Calculated properties

EAM (force field) run on MgZr₆Al (Cmmm, No. 65), Cmmm atomic arrangement finished: Voigt–Reuss–Hill shear modulus = 27.36 GPa, Hill-averaged Young's modulus = 74.89 GPa, Γ-point frequency of the computational cell's topmost phonon branch = 301.7 cm-1, energy per atom referenced to the P4/mmm atomic arrangement = -3.031 meV/atom, Poisson's ratio (Voigt–Reuss–Hill average) = 0.368, speed of sound (longitudinal, polycrystalline) = 4.870 km/s
rVV10 run on C4H15B11Br6Sn (P-1) finished: Voigt–Reuss–Hill shear modulus = 5.87 GPa, Hill-averaged Young's modulus = 15.31 GPa, Poisson's ratio (Voigt–Reuss–Hill average) = 0.304
MACE-MPA-0 (machine-learned potential) run on ZnTiN₂ (zinc titanium nitride) (I4̄2d, No. 122) finished: Voigt–Reuss–Hill shear modulus = 55.53 GPa, Hill-averaged Young's modulus = 148.3 GPa, elastic tensor component C11 = 177.2 GPa, elastic tensor component C12 = 125.4 GPa, elastic tensor component C13 = 134.7 GPa, elastic tensor component C33 = 219.7 GPa
DFT-PBEsol run on γ-MnO2 (C2/m) (remark: not the ground state) finished: Voigt–Reuss–Hill shear modulus = 84.98 GPa, Hill-averaged Young's modulus = 217.6 GPa, highest spin moment of any atom = 2.538 μ_B, Poisson's ratio (Voigt–Reuss–Hill average) = 0.280, speed of sound (longitudinal, polycrystalline) = 7.434 km/s, transverse acoustic velocity v_T in polycrystalline form = 4.108 km/s; vs experiment: MnO2 (rutile, P42/mnm): ordered moment = 2.34 μB (for Mn, neutron scattering)
PET-OMat-S (machine-learned potential) run on AgNiSn (F-43m) finished: Voigt–Reuss–Hill shear modulus = 24.18 GPa, Hill-averaged Young's modulus = 66.80 GPa, elastic tensor component C11 = 128.4 GPa, elastic tensor component C12 = 76.15 GPa, elastic tensor component C44 = 22.98 GPa, Poisson's ratio (Voigt–Reuss–Hill average) = 0.381
DFT (r2SCAN) run on AuCoS2 (P2/c) finished: Voigt–Reuss–Hill shear modulus = 50.48 GPa, Hill-averaged Young's modulus = 132.3 GPa, Poisson's ratio (Voigt–Reuss–Hill average) = 0.311, speed of sound (longitudinal, polycrystalline) = 4.791 km/s, transverse acoustic velocity v_T in polycrystalline form = 2.511 km/s
PET-OMat-S (machine-learned potential) run on Ru₃ZnSi₂ (P4/mmm, No. 123) finished: Voigt–Reuss–Hill shear modulus = 93.90 GPa, Hill-averaged Young's modulus = 245.2 GPa, elastic tensor component C11 = 390.5 GPa, elastic tensor component C12 = 138.4 GPa, elastic tensor component C13 = 132.0 GPa, elastic tensor component C33 = 318.2 GPa
PET-OMat-S (machine-learned potential) run on AuGeSb (F4̄3m, No. 216) finished: Voigt–Reuss–Hill shear modulus = 6.38 GPa, Hill-averaged Young's modulus = 18.66 GPa, elastic tensor component C11 = 99.89 GPa, elastic tensor component C12 = 75.71 GPa, elastic tensor component C44 = 4.03 GPa, Poisson's ratio (Voigt–Reuss–Hill average) = 0.463
MACE-MPA-0 (machine-learned potential) run on Co3Pd5 (P2/m) (remark: not the ground state) finished: Voigt–Reuss–Hill shear modulus = 75.86 GPa, Hill-averaged Young's modulus = 197.6 GPa, Γ-point frequency of the computational cell's topmost phonon branch = 212.4 cm-1, Poisson's ratio (Voigt–Reuss–Hill average) = 0.303, speed of sound (longitudinal, polycrystalline) = 5.048 km/s, transverse acoustic velocity v_T in polycrystalline form = 2.686 km/s
DFT-PBEsol run on SrB2S4 (R-3) finished: Voigt–Reuss–Hill shear modulus = 10.40 GPa, Hill-averaged Young's modulus = 27.75 GPa, elastic tensor component C11 = 77.64 GPa, elastic tensor component C12 = 37.80 GPa, elastic tensor component C13 = 11.68 GPa
PET-MAD-S 1.6 (machine-learned potential) run on NaLa₂TlSe₃S (C2/m, No. 12), C2/m configuration, 50% heteroatomic pairs finished: Voigt–Reuss–Hill shear modulus = 19.83 GPa, Hill-averaged Young's modulus = 50.27 GPa, Γ-point frequency of the computational cell's topmost phonon branch = 210.1 cm-1, energy per atom referenced to the Pm atomic arrangement = 7.658 meV/atom, Poisson's ratio (Voigt–Reuss–Hill average) = 0.267, speed of sound (longitudinal, polycrystalline) = 3.418 km/s
MACE-MPA-0 (machine-learned potential) run on MgAlInGeO₆ (R3, No. 146) finished: Voigt–Reuss–Hill shear modulus = 87.90 GPa, Hill-averaged Young's modulus = 224.6 GPa, elastic tensor component C11 = 321.6 GPa, elastic tensor component C12 = 125.6 GPa, elastic tensor component C13 = 86.63 GPa, elastic tensor component C33 = 281.5 GPa